Computed values

In2Ge2O7 (space group I41/amd), Mo substituting for In, 1 in 8 by DSH (remark: doubtful) => calculated widest DOS gap near the Fermi level E$_{F}$ 2.411 eV; vs experimental value: undoped In2Ge2O7 (C2/m): band gap 4.43 eV
Sr$_{3}$Sn$_{2}$O$_{7}$ (space group Cmcm, no. 63), Mn atom occupying a Sn lattice site, 1 in 8 by DFT-HSE06 => calculated widest DOS gap near the Fermi level E$_{F}$ 3.550 eV, calculated highest occupied to lowest unoccupied eigenvalue gap 3.550 eV, cell spin magnetic moment 3 μB, maximum spin magnetic moment on a single atom 2.781 μB
CuAlTe2 (space group I-42d) by DFT-HSE06 => calculated widest DOS gap near the Fermi level E$_{F}$ 2.222 eV, calculated highest occupied to lowest unoccupied eigenvalue gap 2.222 eV; vs experimental value: band gap 2.06 eV (approximate)
Ga2Ge2O7 (space group P21/c), In substituting for Ge, 1 in 8 by DFT-HSE06 => calculated widest DOS gap near the Fermi level E$_{F}$ 2.365 eV, calculated highest occupied to lowest unoccupied eigenvalue gap 2.365 eV, cell spin magnetic moment 1 μB, maximum spin magnetic moment on a single atom 0.800 μB
CuB2C8N8, neutral C vacancy (site 1 of 3) in a sheet, 19-atom cell by HISS => calculated widest DOS gap near the Fermi level E$_{F}$ 5.415 eV, calculated highest occupied to lowest unoccupied eigenvalue gap 5.415 eV, cell spin magnetic moment 3 μB, maximum spin magnetic moment on a single atom 1.175 μB
chalcopyrite AgInS$_{2}$ (space group I$\bar{4}$2d, no. 122), Te atom occupying a S lattice site, 1 in 16 by DFT-HSE06 => calculated widest DOS gap near the Fermi level E$_{F}$ 1.417 eV, calculated highest occupied to lowest unoccupied eigenvalue gap 1.417 eV; vs experimental value: undoped AgInS2 (I-42d): band gap 1.86 eV (300 K, polarized electroreflectance)
CrHfCN (space group Cm, no. 8), Fe atom occupying a Cr lattice site, 1 in 8 by DFT-HSE06 => calculated widest DOS gap near the Fermi level E$_{F}$ 0.310 eV, calculated highest occupied to lowest unoccupied eigenvalue gap 0.310 eV, cell spin magnetic moment 2 μB, maximum spin magnetic moment on a single atom 2.560 μB
LiBaSb (space group P6$_{3}$/mmc, no. 194), neutral Ba vacancy, 24-atom cell by DFT-HSE06 (remark: doubtful: the moment doesn't fit the electron count, so bands are partly filled on this k-mesh) => calculated widest DOS gap near the Fermi level E$_{F}$ 1.120 eV, calculated highest occupied to lowest unoccupied eigenvalue gap 0.000 eV, cell spin magnetic moment 1 μB, maximum spin magnetic moment on a single atom 0.117 μB
Cd$_{2}$SeTe (space group P3m1, no. 156), Mg atom occupying a Cd lattice site (next to 1 Se and 3 Te), 1 in 16 by PBE0 => calculated widest DOS gap near the Fermi level E$_{F}$ 1.758 eV, calculated highest occupied to lowest unoccupied eigenvalue gap 1.758 eV
Mg$_{2}$Cd$_{3}$S$_{3}$Te$_{2}$ (space group Cm, no. 8) by DFT-HSE06 => calculated widest DOS gap near the Fermi level E$_{F}$ 1.028 eV, calculated highest occupied to lowest unoccupied eigenvalue gap 1.028 eV
hexagonal GeO$_{2}$, Te atom occupying a Ge lattice site, 1 in 9 by DD-r2SCANH => calculated widest DOS gap near the Fermi level E$_{F}$ 6.435 eV, calculated highest occupied to lowest unoccupied eigenvalue gap 6.435 eV; vs experimental value: undoped GeO2 (hexagonal, quartz type, P3121): band gap 6.6 eV
Pb5ZnS5Te (space group P1), neutral S vacancy (site 1 of 5), 24-atom cell by DFT-HSE06 => calculated widest DOS gap near the Fermi level E$_{F}$ 0.926 eV, calculated highest occupied to lowest unoccupied eigenvalue gap 0.926 eV
Cd$_{5}$HgS$_{3}$Se$_{3}$ (space group P3m1, no. 156) by PBE0 => calculated widest DOS gap near the Fermi level E$_{F}$ 1.691 eV, calculated highest occupied to lowest unoccupied eigenvalue gap 1.691 eV
α-PbO2-type TiO$_{2}$ by evGW0@r2SCAN => calculated widest DOS gap near the Fermi level E$_{F}$ 4.412 eV, calculated highest occupied to lowest unoccupied eigenvalue gap 4.412 eV; vs experimental value: TiO2 (Pbcn): band gap 3.18 eV (powder, nanostructure, valence-loss EELS and UV-VIS diffuse reflectance)
K$_{3}$ScCl$_{6}$ (space group R$\bar{3}$, no. 148), Ti atom occupying a Sc lattice site, 1 in 4 by GW (G₀W₀@r2SCAN) (remark: doubtful) => calculated widest DOS gap near the Fermi level E$_{F}$ 3.383 eV
LiNbO3-type ZnSnO3 (space group R3c), Re substituting for Sn, 1 in 8 by r2SCAN+D3(BJ) => calculated widest DOS gap near the Fermi level E$_{F}$ 1.708 eV, calculated highest occupied to lowest unoccupied eigenvalue gap 0.351 eV; vs experimental value: undoped ZnSnO3 (R3c): band gap 3.4 eV
beta-cristobalite SiO$_{2}$ (space group I$\bar{4}$2d, no. 122) by HSE06+SOC => calculated widest DOS gap near the Fermi level E$_{F}$ 7.613 eV, calculated highest occupied to lowest unoccupied eigenvalue gap 7.613 eV; vs experimental value: SiO2 (phase not stated): band gap 8.8 eV (approximate value)
Cs$_{2}$RhF$_{4}$Cl$_{2}$ (space group I4/mmm, no. 139), neutral Cl self-interstitial, 36-atom cell by HISS (remark: doubtful) => calculated widest DOS gap near the Fermi level E$_{F}$ 1.696 eV
Mg$_{7}$ZnO$_{8}$ (space group Pmmm, no. 47), neutral O vacancy (site 3 of 4), 32-atom cell by DD-r2SCANH => calculated widest DOS gap near the Fermi level E$_{F}$ 5.066 eV, calculated highest occupied to lowest unoccupied eigenvalue gap 5.066 eV
Sn$_{2}$S$_{3}$Se (space group Cm, no. 8), As atom occupying a S lattice site (site 3 of 3), 16.7% As by mBJ => calculated widest DOS gap near the Fermi level E$_{F}$ 0.273 eV, calculated highest occupied to lowest unoccupied eigenvalue gap 0.000 eV
Li2SnI4 (space group P-1), neutral Li interstitial, 35-atom cell by DFT-HSE06 => calculated widest DOS gap near the Fermi level E$_{F}$ 1.956 eV, calculated highest occupied to lowest unoccupied eigenvalue gap 0.000 eV
SrBiO$_{3}$ (space group C2/c, no. 15), Te atom occupying a Bi lattice site (site 2 of 2), 1 in 8 by DFT-HSE06 => calculated widest DOS gap near the Fermi level E$_{F}$ 1.252 eV, calculated highest occupied to lowest unoccupied eigenvalue gap 0.000 eV
CsCu3S2 (space group P-3m1) by DFT-HSE06 => calculated widest DOS gap near the Fermi level E$_{F}$ 2.684 eV, calculated highest occupied to lowest unoccupied eigenvalue gap 2.684 eV
K$_{6}$CuSi$_{2}$O$_{8}$ (space group P$\bar{1}$, no. 2) by DFT-PBEsol (remark: doubtful) => calculated widest DOS gap near the Fermi level E$_{F}$ 1.245 eV